Calculated properties

- Ti2PdSb3 [P-4m2], on the lattice of Hf2PdSb3: r²SCAN+SOC near-Fermi-level density of states (DOS, window half-width ≈ 0.2 eV) 0.657 states/eV per atom
- KSe [Immm]: r²SCAN cell length a 5.002 Å, b-axis length 6.589 Å, unit-cell parameter c 8.974 Å, ρ 2.652 g/cm³, average distance from each atom to its closest neighbor 2.877 Å
- AgCl6NaSr2 [R3]: DD-r²SCANH calculated E_g^dir 7.075 eV
- HfPtSe3Te [P3m1]: rVV10 mean atomic volume 25.6 Å³/atom
- F6SnSr [R-3m]: HSE06 calculated E_g^dir 7.258 eV
- Cr3Si [Fm-3m], on the lattice of Co3Si: LDA near-Fermi-level density of states (DOS, window half-width ≈ 0.2 eV) 0.921 states/eV per atom, Fermi velocity averaged over the Fermi surface 3.077 10⁵ m/s, largest on-site spin moment 0.000 Bohr magnetons
- V2CuC [R-3m]: r²SCAN+SOC mean atomic volume 11.3 Å³/atom
- InSiP [R3m]: EV93 hole eff. mass (directional harmonic avg.) 0.268 m_e
- GaScZn2 [P4/mmm]: PBEsol room-temperature resistivity 16.0 micro-ohm cm
- Ga2YZn [P4/mmm]: PBEsol near-Fermi-level density of states (DOS, window half-width ≈ 0.2 eV) 0.292 states/eV per atom, Fermi velocity averaged over the Fermi surface 8.399 10⁵ m/s, Hill-averaged shear modulus G_H 56.84 GPa, Young's modulus E in the Hill approximation 137.6 GPa, single-crystal elastic constant C11 142.0 GPa, single-crystal elastic constant C12 42.59 GPa
- antiperovskite InNSc3 [Pm-3m], -2.4% [110] uniaxial strain: OFR2 mean atomic volume 17.2 Å³/atom; vs experimental value: unstrained InNSc3 (Pm-3m): volume 17.60 Å³/atom (diffraction)
- MnTaTi [Imma]: PBEsol (remark: doubtful: it relaxed to a cell whose proportions differ from the given one's by over 8%) softest optical mode frequency at q = 0 (negative if unstable) 111.3 cm⁻¹
- AgCuF6 [R-3], ε_biax = +2.4% in the (11-20) plane: HSE06 softest optical mode frequency at q = 0 (negative if unstable) 102.3 cm⁻¹
- 4H-SiC [P63mc], +1% biaxial strain in the (10-10) plane: r²SCAN softest optical mode frequency at q = 0 (negative if unstable) 199.0 cm⁻¹, isotropic average of the lattice thermal conductivity tensor at 300 K 349.6 W/mK, lattice thermal conductivity perpendicular to the c axis at 300 K 374.3 W/mK, κ_ph ∥ c at 300 K 300.2 W/mK, directionally averaged lattice thermal conductivity at 300 K without isotope scattering 390.5 W/mK; vs experimental value: unstrained SiC (4H, P63mc): thermal conductivity 4.9 W/(cm K) (298 K, high purity), thermal conductivity 471 W/(m K) (single crystal, in the basal plane, 300 K, semi-insulating), thermal conductivity 345 W/(m K) (single crystal, along c, 300 K, semi-insulating)
- Cs2RhClBr5 [I4mm]: PBEsol+DMFT long-time d-shell moment in the paramagnet (maximum over sites) 0.683 Bohr magnetons, highest instantaneous on-site magnetic moment of the d electrons 1.387 Bohr magnetons
- AlBiSe3 [R3m]: r²SCAN+D3(BJ) (remark: without LO-TO splitting) highest optical phonon frequency at Γ 323 cm⁻¹
- Mn3Mo2Si [R-3m], lattice fixed to that of Nb2Mn3Si: r²SCAN average distance from each atom to its closest neighbor 2.571 Å, average of the 16 shortest interatomic distances from the Mo site 2.888 Å
- MgNb2Si2 [P4/mbm]: optB88-vdW near-Fermi-level density of states (DOS, window half-width ≈ 0.2 eV) 0.642 states/eV per atom
- TiVSi [P4/nmm], -2% uniaxial strain along [100]: HSEsol calculated band-gap energy 0.00 eV
- NV [P-62m]: SevenNet-0 (machine-learned potential) mean atomic volume 9.3 Å³/atom; vs experimental value: NV (Fm-3m): volume 8.77 Å³/atom (diffraction)
- NbP2Pd2 [P-3m1]: PET-OMat-S (machine-learned potential) softest optical mode frequency at q = 0 (negative if unstable) 114.2 cm⁻¹
- RuRhP [F-43m]: SevenNet-l3i5 (machine-learned potential) softest optical mode frequency at q = 0 (negative if unstable) 170.9 cm⁻¹
- AgTeTl [Cmcm]: r²SCAN effective mass of electrons 0.13 m_e
- BaLa2O3 [P-3m1]: r²SCAN mean atomic volume 18.2 Å³/atom